Simulation summary

At the PBEsol+SOC level, Np2Rh2Sn [P4/mbm] shows a magnetization M of 1.1 μ_B/atom.

At the r2SCAN meta-GGA level, MnTiF6 [P-1] shows an average volume per atom of 14 A^3/atom.

According to r²SCAN+rVV10, Ga5NPAs3 [Cm] (at 8 GPa) has a calculated minimum direct energy gap of 0.447 eV.

According to HSE06+D3, AlBrI2 [P-1] (at 4 GPa) has a calculated band gap of 3.4 eV.

According to DFT (PBEsol), ZnHgSe2 [P-4m2] has a bulk modulus of 58 GPa.

At the PBEsol+SOC level, NbMnPd6 [P4/mmm] (at 10 GPa) shows a magnetization M of 0.6 μ_B/atom.

According to DFT-LDA, Al2SiO [I-42d] has a N(E) within ~0.2 eV of E_F of 0.077 states/eV per atom.

At the rVV10 level, C8H4Cr2O8P2 [Cmce] shows a calculated minimum direct energy gap of 1.860 eV.

According to HSE06 hybrid DFT, La4FeCuCo2Ge8 [Cm] (at 5 GPa) has a N(E) within ~0.4 eV of E_F of 0.296 states/eV per atom.

At the TASK level, SiSeO [P3_1] shows an electron band mass of 1.20 m_0.

At the MGGAC level, AcCd2BiO6 [R3] (-3.6% biaxial strain in the (0001) plane) shows an electron band mass of 0.31 m_0.

According to vdW-DF3-opt1, PdCuSn4 [P4/mmm] (+1.5% uniaxial strain along [001]) has a N(E) within ~0.2 eV of E_F of 0.371 states/eV per atom.

At the SCAN level, Fe3C [P6_322] (-2.25% biaxial strain in the (0001) plane, other dimensions held) shows a magnetization M of 1.6 μ_B/atom. As measured, unstrained Fe3C (cementite, Pnma) has a saturation moment per atom of 1.2 μB (291 K, average per Fe atom at 18 C).

At the SCAN level, Pd7Sn [Fm-3m] (remark: doubtful: it includes the strain energy of another functional's geometry) shows a heat of formation of -0.3 eV per atom.

At the mBEEF level, HfZr3Pb2As2 [P-3m1] (P-3m1 order with 0% unlike pairs) (remark: doubtful: it includes the strain energy of another functional's geometry) shows a relative energy E_rel (reference: P3m1 ordering) of 1.133 meV atom⁻¹.

At the vdW-DF-cx level, Co7Sn [Fm-3m] (on the lattice of Rh7Sn) shows a N(E) within ~0.2 eV of E_F of 1.734 states/eV per atom, a spin polarization around the Fermi energy of -78.02 % and a largest single-site spin moment (m_max) of 1.892 Bohr magnetons.

According to HSE06 hybrid DFT, InAl4As4Sb [I-4m2] (+2.4% biaxial strain in the (001) plane) has a cell parameter a of 4.240 Å, a unit-cell parameter c of 28.59 Å, a volumetric mass density of 4.162 g/cm³, a nearest-neighbor distance averaged over all atoms of 2.530 Å, a minimum first-shell distance around In of 2.635 Å and a maximum distance from In to its first-shell neighbors of 2.635 Å.

According to SevenNet-0 (machine-learned potential), Sc4Sb2AsP [P-3m1] has a C44 of 32.34 GPa, a VRH Poisson's ratio of 0.362, a speed of sound (longitudinal, polycrystalline) of 4.660 km s⁻¹, a polycrystalline transverse sound velocity of 2.168 km s⁻¹ and a Debye temperature from elastic constants of 257.7 K.

According to r2SCAN meta-GGA, SnTe3 [P4/mmm] has a cell parameter a of 4.477 Å, a unit-cell parameter c of 6.453 Å, a volumetric mass density of 6.439 g/cm³ and a nearest-neighbor distance averaged over all atoms of 3.166 Å.

According to r2SCAN meta-GGA, TaAgCu4 [F-43m] has an average volume per atom of 13 A^3/atom.

At the HSE06 hybrid DFT level, PbSnZn2Te4 [R3m] (remark: doubtful: it includes the strain energy of another functional's geometry) shows a heat of formation of -0.3 eV per atom.

According to r2SCAN meta-GGA, MgSb2O6 [C2/m] has a calculated band gap of 2.0 eV. Experimentally, MgSb2O6 (P42/mnm) has an optical gap of 4.3 eV (powder, optical).

At the WC level, BaRuPF [P4/nmm] (+2% uniaxial strain along [100]) shows a N(E) within ~0.2 eV of E_F of 0.320 states/eV per atom.

At the GFN1-xTB (tight binding) level, Ge7Si6C [R3m] (at 8 GPa) shows a N(E) within ~0.4 eV of E_F of 0.103 states/eV per atom.